Calculated properties

rock-salt SrS in Fm-3m by r2SCAN meta-GGA → cell volume per atom 28 Å^3/atom [experiment: volume = 27.14 Å³/atom (diffraction)]
scandium titanium arsenide ScTi10As12 in R3m, (0001) slab by r2SCAN meta-GGA → surface energy per unit area 0.3 J m-2
kyawthuite (bismuth antimonate) in C2/c by HSE06 hybrid DFT → theoretical minimum direct band gap 4.54 eV
+2%-strained HO–Si(NH)–S–Si–Cl dimer structure by r2SCAN ΔSCF with a full core hole → ΔBE(N 1s) -1.30 eV, Si 2p core-level shift of the right atom 1.49 eV
GaSb, doped with 10^18.77 cm⁻³ Zn, grown at 600 °C with anion share 0.5 by our DFT code (r2SCAN) → log10 of the hole concentration in cm⁻³ 18.86, common logarithm of the solubility per cubic centimeter 20.66, supersaturation in energy terms -0.823 eV
orthorhombic Ca2Si in Pnma by r2SCAN+rVV10 → formation energy from the elements -0.6 eV per atom [experiment: formation enthalpy = -168 kJ/mol (powder, 298 K, Knudsen effusion mass spectrometry and microbalance)]
NV⁻ in 3C-SiC, 1.1% ¹³C and 4.7% ²⁹Si by our DFT code (PBE, 216 sites) and PyCCE → nuclear-spin quantum memories per color center 0.684, FID time T2* 0.570 µs
YNi4Cu in P63/mmc by r2SCAN meta-GGA → formation energy from the elements -0.3 eV per atom
chalcopyrite copper indium ditelluride by r2SCAN+rVV10 → formation energy from the elements -0.3 eV per atom [experiment: formation enthalpy = -107.1 kJ/mol]
yttrium oxyselenide in P-3m1 by a search for surface states (r2SCAN) → theoretical surface bandgap Eg 2.35 eV
potassium actinium telluride KAc2Te3 in P-3m1, (0001) slab by r2SCAN meta-GGA → surface energy per unit area 0.3 J m-2
lanthanum indium boride La3InB in Pm-3m by DFT (PBE) → volumetric mass density 5.93 g/cm3, decomposition energy ΔEd (compound minus competing phases) 208 meV atom⁻¹, crystal binding energy relative to isolated atoms 4.42 eV per atom, density of states at the Fermi energy 1.13 per eV per atom
SrCrO4 in I41/amd by HSE06 hybrid DFT → theoretical minimum direct band gap 3.85 eV
10^20.67 cm⁻³ Nb-doped MoS2 from growth at 1100 °C and anion share 0.85 by HSE06 defect energies with mass action (remark: an upper limit) → log10 of the compensating charge concentration in cm⁻³ 12
20 um 3C-AlGa3N4 with 4E15/cm3 doping by VASP (mBJ) → voltage at breakdown 4060 V, log₁₀ tunnelling current density at breakdown -16.2 A/cm², field required for an electron-initiated impact ionization coefficient of 10⁴/cm 3.87 MV/cm, drift velocity of electrons at breakdown 0.879 10⁷ cm/s, hole impact ionization threshold energy 4.74 eV
defect chalcopyrite CdAl2Te4 in I-4, interstitial H by r2SCAN, against HSE06's band edges → donor ionization energy 1.23 eV, Hi acceptor level above the VBM 1.29 eV, depth ΔE of the deepest defect level from the closer of Ec and Ev 1.23 eV